First-principles data

## TaAu5 (space group P-62m)
vdW-DF3-opt2 results
remark: doubtful: it includes the strain energy of another functional's geometry
energy of formation: -0.04 eV per atom

## monoclinic PtV<sub>2</sub>S<sub>6</sub> (space group C2/m)
rVV10 results
energy of formation: -0.76 eV per atom

## tetragonal La<sub>6</sub>AgGa (space group I4/mmm)
GGA-PBEsol results
energy of formation: -0.20 eV per atom

## tetragonal LaPdNiSb<sub>2</sub> (space group P4/nmm)
GGA-PBEsol results
energy of formation: -0.85 eV per atom

## tetragonal Hf<sub>2</sub>ZrNi<sub>4</sub>As<sub>4</sub> (space group I-42m)
optB88-vdW results
remark: doubtful: it includes the strain energy of another functional's geometry
energy of formation: -0.65 eV per atom

## ScRu2Bi (space group Fm-3m)
rev-vdW-DF2 results
remark: doubtful: it includes the strain energy of another functional's geometry
energy of formation: -0.27 eV per atom

## PbBi2Po4 (space group R-3m)
PET-MAD-S 1.6 (machine-learned potential) results
remark: doubtful: it includes the strain energy of another functional's geometry
energy of formation: -0.16 eV per atom

## monoclinic W<sub>3</sub>Ta<sub>2</sub>MoAl<sub>2</sub> (space group Pm)
r²SCAN results
energy of formation: -0.18 eV per atom

## Ba2SnTe3 (space group C2/c)
r²SCAN results
energy of formation: -1.46 eV per atom

## cubic YbSn<sub>3</sub> (space group Pm-3m)
r²SCAN results
energy of formation: -0.45 eV per atom
experimental value: formation enthalpy = -42.1 kcal/mol (AuCu3 type)

## tetragonal RuFe<sub>2</sub>Al<sub>3</sub> (space group P4/mmm)
HSE results
remark: doubtful: it includes the strain energy of another functional's geometry
energy of formation: -0.30 eV per atom

## Fe2ZnAl (space group I-4m2)
vdW-DF2 results
remark: doubtful: it includes the strain energy of another functional's geometry
energy of formation: -0.10 eV per atom

## MgTi (space group P4/nmm)
SCAN+rVV10 results
remark: doubtful: it includes the strain energy of another functional's geometry
energy of formation: 0.03 eV per atom

## ScAuIn (space group P-62m)
r²SCAN results
energy of formation: -0.76 eV per atom

## V5InC2 (space group Immm)
vdW-DF2 results
energy of formation: -0.19 eV per atom

## orthorhombic Ti<sub>5</sub>NbRu<sub>6</sub> (space group Immm)
GGA-PBEsol results
energy of formation: -0.67 eV per atom

## Sr2MgBi2 (space group Cmc21)
LDA results
remark: doubtful: it includes the strain energy of another functional's geometry
energy of formation: -0.89 eV per atom

## orthorhombic Mn<sub>2</sub>Ni<sub>10</sub>Al<sub>3</sub>Ga (space group Amm2)
GGA-PBEsol results
energy of formation: -0.33 eV per atom

## δ-GaSe (space group P63mc), sheet, 1 layer
r2SCAN+rVV10 results
remark: doubtful: it includes the strain energy of another functional's geometry
energy of formation: -0.63 eV per atom

## tetragonal Nb<sub>2</sub>Te (space group P4/nmm)
vdW-DF3-opt1 results
remark: doubtful: it includes the strain energy of another functional's geometry
energy of formation: -0.27 eV per atom

## monoclinic Cd<sub>5</sub>HgS<sub>3</sub>Se<sub>3</sub> (space group Cm)
LDA results
remark: doubtful: it includes the strain energy of another functional's geometry
energy of formation: -0.53 eV per atom

## Mo4ReS9Te (space group Cm, no. 8)
LDA results
remark: doubtful: it includes the strain energy of another functional's geometry
energy of formation: -0.94 eV per atom

## YPo (space group Fm-3m)
HSE results
remark: doubtful: it includes the strain energy of another functional's geometry
energy of formation: -1.15 eV per atom

## hexagonal TiRhGe (space group P6<sub>3</sub>/mmc)
vdW-DF3-opt1 results
remark: doubtful: it includes the strain energy of another functional's geometry
energy of formation: -0.77 eV per atom

## orthorhombic IrGe (space group Pnma)
SOGGA results
remark: doubtful: it includes the strain energy of another functional's geometry
energy of formation: -0.35 eV per atom
experimental value: formation enthalpy = -66.2 kJ/mol (by direct synthesis calorimetry)

## triclinic Pd<sub>8</sub>SnAs<sub>2</sub> (space group P-1)
HSE results
remark: doubtful: it includes the strain energy of another functional's geometry
energy of formation: -0.60 eV per atom

## tetragonal CaNi<sub>4</sub>Sb<sub>2</sub> (space group P4<sub>2</sub>/mnm)
MACE-MPA-0 (machine-learned potential) results
energy of formation: -0.33 eV per atom

## hexagonal Ca<sub>3</sub>PdIn<sub>3</sub>Sn<sub>2</sub> (space group P-62m)
SevenNet-l3i5 (machine-learned potential) results
energy of formation: -0.60 eV per atom

## orthorhombic TaPd<sub>6</sub>Cu<sub>5</sub> (space group Cmmm)
GGA-PBEsol results
energy of formation: -0.24 eV per atom

## monoclinic HfVS<sub>2</sub>Se<sub>2</sub> (space group Cm)
PET-OMat-S (machine-learned potential) results
remark: doubtful: it includes the strain energy of another functional's geometry
energy of formation: -1.05 eV per atom

## orthorhombic GdYSc<sub>2</sub>O<sub>6</sub> (space group Pmn2<sub>1</sub>)
SCAN+rVV10 results
remark: doubtful: it includes the strain energy of another functional's geometry
energy of formation: -3.95 eV per atom

## tetragonal Ti<sub>2</sub>RuAu (space group P4/mmm)
r2SCAN+SOC results
energy of formation: -0.58 eV per atom